formula & functional & result & expt. \\
\hline
rock-salt PbTe & DFT-HSE06 & lattice constant a 6.518 Å; density 8.032 g/cm³; mean distance to the nearest neighbour 3.259 Å; mean distance from Pb to its 6 nearest neighbours 3.259 Å & a = 6.452 Å (300 K), density 8.16 g/cm³ (altaite, 293 K) \\
beta-RbCuC2 & DFT-HSE06 & lattice constant a 4.573 Å; lattice constant c 4.961 Å; density 2.769 g/cm³; mean distance to the nearest neighbour 1.909 Å; mean distance from Rb to its 8 nearest neighbours 3.293 Å & a = 4.465 Å (X-ray powder diffraction) \\